crystal; space group; system; functional; remark; volume per atom [Å^3/atom]; lab value
Li7Mn4CoO12; C2; -1% biaxial strain in the (001) plane; PET-OMat-S (machine-learned potential); not the ground state; 8.7; -
Nb3Mo2CN4; Amm2; +1.5% equibiaxial strain in (001); WC; -; 10.7; -
cubic perovskite BTO; -; -2.4% uniaxial deformation along [110]; GGA-PBEsol; -; 12.4; unstrained BaTiO3 (Pm-3m): volume 13.14 Å³/atom (298 K, diffraction)
Hg2SSe; R3m; -; SCAN; -; 27.4; -
Y2ScAlO6; P-6m2; at p = 6 GPa; GGA-PBE; -; 12.4; -
SnCSi2O8; Immm; -; GGA-PBE; -; 9.3; -
galena (lead(II) sulfide); -; -; GGA-PBE; -; 27.1; volume 26.06 Å³/atom (250 K, diffraction)
Nb4CN3; C2/m; C2/m-ordered; PET-MAD-S 1.6 (machine-learned potential); -; 10.9; -
BaSrTi2O6 (BST50); Pmm2; -; rigid-ion Morse (force field); doubtful; 12.4; -
GaBNP; P-6m2; +1.2% equibiaxial strain in (0001); PBE+D4; -; 14.9; -
Ba2AlTaO6; P4/mmm; +2% biaxial strain in the (001) plane; MACE-MPA-0 (machine-learned potential); -; 13.7; -
In3AlN4; Cmmm; -; DFT-LDA; -; 11.4; -
Sn2GeSiO8; R3m; -; r²SCAN; -; 23.4; -
zinc-blende CdTe; F-43m; -; GGA-PBE; -; 36.4; volume 34.01 Å³/atom (diffraction)
RuNiSi2; Pmn21; -; r2SCAN+rVV10; -; 12.7; -
CoAgTe4; P2/m; +1.5% equibiaxial strain in (001); rev-vdW-DF2; -; 25.3; -
W2MoN3; R3; -1.6% equibiaxial strain in (0001); PET-MAD-S 1.6 (machine-learned potential); -; 11.7; -
CsPbCl3 (cesium lead chloride); Pnma; -; GGA-PBEsol; -; 32.4; CsPbCl3 (Pm-3m): volume 35.22 Å³/atom (diffraction)
HfZr2TiSi4; Pm; +1% uniaxial strain along [001]; GGA-PBE; -; 17.0; -
HfTiSi4; Amm2; -; GGA-PBE; -; 15.4; -
Ca4BiAs; I4mm; -; MACE-MPA-0 (machine-learned potential); -; 30.7; -
chalcopyrite zinc germanium arsenide; -; -1% equibiaxial strain in (110); GGA-PBEsol; -; 22.1; unstrained ZnGeAs2 (I-42d): volume 22.40 Å³/atom (diffraction)
TiTaNbC3; P-3m1; P-3m1 order with 0% unlike pairs; GGA-PBEsol; -; 10.6; -
ZrMoO4F2; Pmmm; -; GGA-PBE; -; 16.1; -
In2AsSb; P-4m2; at p = 3 GPa; GGA-PBE; -; 31.0; -
NiPt; R-3m; -; DFT-LDA; -; 12.7; -
cubic perovskite PZO; -; -; GGA-PBEsol; -; 14.2; PbZrO3 (Pbam): volume 14.27 Å³/atom (100 K, diffraction)
Ga2SeS; P3m1; at p = 4.5 GPa; PET-OMAD-S+D3(BJ) (machine-learned potential); -; 19.7; -
CaPbNb2O6; Amm2; -; GGA-PBEsol; -; 12.7; -
HfO2 (hafnia); P42/nmc; +1.2% uniaxial deformation along [001]; MACE-MPA-0+D3(BJ) (machine-learned potential); -; 11.1; unstrained HfO2 (P21/c): volume 11.53 Å³/atom (diffraction)
Ga3B3N4P2; P3m1; -; rev-vdW-DF2; -; 12.0; -
BiTe; Fm-3m; -; DFT-LDA; -; 32.6; volume 33.85 Å³/atom (diffraction)